According to GGA-PBE, Ag8SeS3 (Pm-3m) (remark: without LO-TO splitting) has an ω_max(Γ) of 211 cm⁻¹.

At the PET-OMat-S (machine-learned potential) level, MgSnO3 (R3c) (remark: without LO-TO splitting) shows an ω_max(Γ) of 641 cm⁻¹.

At the LDA level, 1T-SnSe2 (remark: without LO-TO splitting) shows an ω_max(Γ) of 242 cm⁻¹.

At the GGA-PBE level, Pb2ZrTiO6 (lead zirconium titanium oxide) (Pmm2, orthorhombic) (remark: without LO-TO splitting) shows an ω_max(Γ) of 718 cm⁻¹.

Experiment gives unstrained FeS2 (Pnnm) a highest zone-centre phonon of 455 cm⁻¹ (Raman scattering). At the GGA-PBE level, marcasite FeS2 (Pnnm) (+1.6% uniaxial strain along [001]) (remark: without LO-TO splitting) shows an ω_max(Γ) of 460 cm⁻¹.

When MoTe2 (P63/mmc) at ambient pressure is measured, the highest zone-centre phonon is 290 cm⁻¹ (micro-Raman). According to rev-vdW-DF2, α-MoTe2 (at 1.5 GPa) (remark: without LO-TO splitting) has an ω_max(Γ) of 288 cm⁻¹.

At the LDA level, Cd2SSe (P3m1) (remark: without LO-TO splitting) shows an ω_max(Γ) of 274 cm⁻¹.

At the PET-OMat-S (machine-learned potential) level, A15 V3As (Pm-3n) (+0.5% biaxial strain in the (110) plane) (remark: without LO-TO splitting) shows an ω_max(Γ) of 268 cm⁻¹.

According to SevenNet-l3i5+D3(BJ) (machine-learned potential), HfSnS2Se2 (P3m1, trigonal) (-0.75% uniaxial deformation along [11-20]) (remark: without LO-TO splitting) has an ω_max(Γ) of 316 cm⁻¹.

At the PET-MAD-S 1.6 (machine-learned potential) level, CsSr2AsI2 (P-6m2, hexagonal) (remark: without LO-TO splitting) shows an ω_max(Γ) of 166 cm⁻¹.

Measurements on unstrained SrS (NaCl type, Fm-3m) find a zone-centre TO phonon of 194 cm⁻¹. According to revPBE, SrS (strontium sulfide) (Fm-3m, cubic) (using the SrSe cell parameters) (remark: without LO-TO splitting) has an ω_max(Γ) of 115 cm⁻¹.

Measurements on HgTe (zinc blende, F-43m) find a highest zone-centre phonon of 116 cm⁻¹ (film, 1.5 K, resonant Raman scattering). According to GGA-PBEsol, wurtzite HgTe ((11-20) in-plane biaxial strain of +1.5%, no out-of-plane cell relaxation) (remark: without LO-TO splitting) has an ω_max(Γ) of 127 cm⁻¹.

According to PET-OMat-S (machine-learned potential), TaNbMoP3 (tantalum niobium molybdenum phosphide) (Amm2, orthorhombic) (remark: without LO-TO splitting) has an ω_max(Γ) of 399 cm⁻¹.

According to rigid-ion Morse (force field), Zn2SnSiO6 (R3, rhombohedral) (remark: without LO-TO splitting) has an ω_max(Γ) of 834 cm⁻¹.

According to PET-OMat-S (machine-learned potential), PdAu2In3 intermetallic (R3m, rhombohedral) (remark: without LO-TO splitting) has an ω_max(Γ) of 157 cm⁻¹.

At the PET-MAD-S 1.6 (machine-learned potential) level, CdHgS2 (P3m1) (+0.8% biaxial strain in the (10-10) plane) (remark: without LO-TO splitting) shows an ω_max(Γ) of 287 cm⁻¹.